Computed values

crystal, space group, case, experimental value, method, remark, result
Fe6PtAu, "P4/mmm, No. 123", -, -, vdW-DF-cx, -, magnetic moment 2.02 μB per atom
4H-ZnS, P63mc, +3% biaxial strain in the (0001) plane, unstrained ZnS (phase not stated): hole mass 0.59 m_e, DFT-r2SCAN, -, hole effective mass (harmonic mean over directions) 0.440 m_0; E(ε) − E(0) 16.87 meV per atom; mean in-plane normal stress in the tension-positive convention 4.459 GPa
silver carbonate (Ag2CO3), "C2/m, No. 12", in the Na2CO3 lattice, "unstrained Ag2CO3 (monoclinic, P21/m): band gap 2.5 eV", HSE06@PBE, -, theoretical VBM–CBM gap 2.20 eV
V3As2Se3, "P-62m, No. 189", -, -, DFT-PBEsol, not the ground state, V/N 17.0 Å³/atom
europium digermanide (EuGe2), "P6/mmm, No. 191", -, -, DFT-PBEsol, doubtful, DOS near EF (about ±0.2 eV) 0.693 states/eV per atom; spin polarisation in the vicinity of the Fermi level 43.99 %
NaO4I, "I41/a, No. 88", +1.2% uniaxial deformation along [110], "unstrained NaO4I (I41/a): highest zone-centre phonon 847.3 cm⁻¹ (powder, 293 K, Raman)", CHGNet 0.3.0 (machine-learned potential), without LO-TO splitting, highest optical phonon frequency at Γ 759 1/cm
ordered PbS0.375Se0.625, "Pm, No. 6", "+1.6% biaxial strain in (001), no Poisson relaxation", -, optB88-vdW, -, theoretical Eg (direct) 0.485 eV
ZrTiVN, "P-6m2, No. 187", -1% isotropic strain within the (0001) plane, -, DFT-PBEsol, -, lattice constant a 2.979 Å; unit cell dimension c 14.32 Å; crystallographic density Dx 6.159 g cm⁻³; average nearest-neighbor distance ⟨dNN⟩ 2.310 Å; smallest first-neighbour distance of zirconium 2.232 Å; maximum first-shell Zr–neighbour separation r_max 2.232 Å
cuprite cuprous oxide, -, -, band gap 2.0 eV (bulk), GW (G₀W₀@PBEsol), -, theoretical VBM–CBM gap 1.31 eV
AgCu11Al4, P-4m2, +1.5% biaxial strain in the (001) plane, -, DFT-PBE, doubtful, E(ε) − E(0) 2.122 meV per atom
VWMoSi6, "Fmm2, No. 42", -, -, PET-MAD-S 1.6 (machine-learned potential), -, G_Hill 170.7 GPa; aggregate Young's modulus Y (VRH) 394.8 GPa
gold (Au), -, -, "shear modulus 27 GPa (fcc), Young's modulus 80 GPa, C11 192.44 GPa (single crystal, 296.5 K), C12 157 GPa (single crystal, 298 K, adiabatic)", DFT (LDA), -, DOS near EF (about ±0.2 eV) 0.273 states/eV per atom; mean Fermi speed 13.86 10⁵ m/s; G_Hill 30.68 GPa; aggregate Young's modulus Y (VRH) 87.36 GPa; single-crystal elastic constant C11 208.0 GPa; single-crystal elastic constant C12 182.5 GPa